compound  symmetry  case  theory  calculated minimum direct band gap [eV]  measured
Mg6O5S  P2/m  -1.5% strain applied along the [010] axis  DFT-PBEsol  1.767  -
GeSi5  Pmma  -0.8% uniaxial strain along [010]  HSE06@PBE  1.202  -
In3GaO6  R3  -  HSE06@PBE  2.981  -
Na2ZnGeO4  C222_1  -  DFT-PBEsol  2.719  -
Ba2SnTiO6  P4/mmm  -  PW91  2.104  -
Sc2GaAl3N6  Cm  (100)-plane biaxial strain: +1%  DFT-PBE  1.467  -
Zn6S5Se  P-4m2  -  HSE06+D3(BJ)  3.166  -
In2Al5BN8  P3m1  under 4.5 GPa  HSE06@PBE  2.131  -
ZnV2O6  C2  under 5 GPa  DFT (LDA)  2.129  ZnV2O6 (C2/m) at ambient pressure: smallest direct gap = 2.6 eV (powder, diffuse reflectance)
LaBi2O4Cl  P4/mmm  -  DFT-HSE06  2.652  LaBi2O4Cl (P21/c): band gap = 2.79 eV (powder, optical absorption edge)
PbTiI6  R3  -  MS2  1.083  -
rutile (TiO2)  -  -2% strain applied along the [100] axis  HSEsol  3.336  unstrained TiO2 (rutile, P42/mnm): smallest direct gap = 3.2 eV
Mg2SiGeN4  Pc  -0.75% biaxial strain in the (010) plane  HSE06@PBE  5.063  -
Na2TaVO6  Fm-3m  at 12 GPa  DFT-PBEsol  0.730  -
WMoSe3Te  P3m1  -  DFT-HSE06  1.341  -
Cd6SeTe5  P3m1  -  HSE06@PBE  1.161  -